Calculated properties

ThCs2Cl4F2 (110) surface [C2/m, no. 12] by r²SCAN+rVV10 => γ_surf 0.18 J/m2
Al2Fe8Si [C2/m, no. 12] by r2SCAN => maximum local magnetic moment 2.68 μ_B, spontaneous magnetization 1.74 T, unsigned degree of spin polarisation at EF 37 %, energy of the lowest non-ferromagnetic order relative to the ferromagnetic state 43 meV per magnetic atom
KSiON [Cmce, no. 64] by r2SCAN => E_form -1.72 eV atom⁻¹
SnSr3Te4 (021) surface [Cmmm, no. 65] by r2SCAN => valence band maximum below the vacuum level 4.62 eV
Co2B [I4/mcm, no. 140] by r2SCAN => maximum local magnetic moment 1.43 μ_B, unsigned degree of spin polarisation at EF 45 %, energy of the lowest non-ferromagnetic order relative to the ferromagnetic state 46 meV per magnetic atom [lab value: ordered moment = 0.8 μB (tetragonal CuAl2-type, for Co)]
InSbSe [P3m1, no. 156] by r²SCAN+rVV10 => compression modulus 25 GPa
RhNaS2 (10-14) surface [R-3m, no. 166] by r2SCAN => γ_surf 0.64 J/m2
PtTe4 [P4/nbm, no. 125] by r²SCAN+D4 => density 8.39 g/cc, formation energy with respect to competing phases 450 meV atom⁻¹, DOS(EF) 0.75 per eV per atom